Within DFT-r2SCAN, CaO6Br2 (C2/c) is found to have a crystallographic density D_x of 3.610 g cm⁻³, an average nearest-neighbor distance of 1.756 Å, an a of 11.57 Å, a b-axis length of 7.729 Å, a unit cell dimension c of 7.735 Å and a β (conventional cell) of 128.1 degrees. Within DFT-r2SCAN, HfZrPd12In2 (I4/mmm) is found to have an a of 5.654 Å, a unit cell dimension c of 15.96 Å, a crystallographic density D_x of 11.56 g cm⁻³ and an average nearest-neighbor distance of 2.806 Å. Ta4TiPt3 (Cmmm) was studied in DFT-r2SCAN, where its formation energy per atom equals -0.55 eV per atom. Within DFT-HSE06, ZnNa2Br2I2 (P1) (on the lattice of Ag2ZnBr2I2) is found to have a computed minimum direct band gap of 4.412 eV. Within PET-OMat-S (machine-learned potential), PtPdLa2Ge2N2 (P-4m2) (-1.6% uniaxial strain along [110]) is found to have a strain energy of 1.823 meV/atom and an axial stress under uniaxial loading (tensile positive) of -2.192 GPa. Within DFT-r2SCAN, SrO2 (strontium dioxide) (I4/mmm) (at 12 GPa) is found to have a computed VBM–CBM gap of 3.39 eV. InAu6La2 (Fm-3m) was studied in DFT-HSE06 (remark: doubtful: it includes the strain energy of another functional's geometry), where its formation energy per atom equals -0.57 eV per atom. Within WC, B6P3AsSb2 (P3m1) (remark: doubtful: it includes the strain energy of another functional's geometry) is found to have a formation energy per atom of 0.02 eV per atom. CuNiCo4 (P-6) was studied in EAM (force field), where its bulk modulus B equals 173 GPa. Within DFT-PBEsol, NbTaLa2O8 (C2) (remark: without LO-TO splitting) is found to have a top zone-centre optical mode of 790 cm-1. Within PBEsol+DMFT, YCu2O4 (I41/a) (+3% biaxial strain in the (001) plane) is found to have a computed VBM–CBM gap of 0.00 eV. Within DFT-r2SCAN, ordered InAs0.25Sb0.75 (Pmm2) is found to have a volume of 33.5 Å³ per atom. Within DFT-PBEsol, Ga2Zn6Ag3BO12 (I222) (+0.75% biaxial strain in the (010) plane) is found to have a volume of 11.8 Å³ per atom. GaZnRuMn (F-43m) (spins parallel) was studied in WC, where its volume equals 13.3 Å³ per atom. Within PET-OMAD-S+D3(BJ) (machine-learned potential), C6Al2Cl10N2S4 (P-1) (remark: without LO-TO splitting) is found to have a top zone-centre optical mode of 1507 cm-1. NiAs-type niobium(II) sulfide (P63/mmc) (-1.5% uniaxial strain along [1-100]) was studied in DFT-r2SCAN, where its average strain perpendicular to the loading direction equals 0.485 %. Within DFT-r2SCAN, half-Heusler IrNbGe (F-43m) is found to have a volume of 17.9 Å³ per atom. Measurements on IrNbGe (Pnma) find a volume of 15.52 Å³/atom (diffraction). Ga4MgCa (P6/mmm) was studied in SCAN+rVV10, where its volume equals 19.4 Å³ per atom. Nb2W2CN2 (P1) was studied in r²SCAN+SOC (remark: doubtful: it includes the strain energy of another functional's geometry), where its energy difference ΔE with respect to the Imm2 ordered configuration equals -17.18 meV/atom. Ga7PAs2Sb4 (R3m) was studied in PET-OMAD-S (machine-learned potential), where its volume equals 25.6 Å³ per atom. SnGe3Te4 (R-3m) was studied in DFT-HSE06, where its computed minimum direct band gap equals 0.401 eV. Within HSE06+D3(BJ), ordered TiS1.5Te0.5 (P3m1) is found to have a volume of 19.5 Å³ per atom. GaIn2Mg3Ba3 (P-62m) (+2% biaxial strain in the (11-20) plane) was studied in SevenNet-0 (machine-learned potential), where its volume equals 33.5 Å³ per atom. Within WC, CrTi2Zr2N5 (Cm) (spins parallel) is found to have a largest atomic spin magnetic moment of 2.004 μB.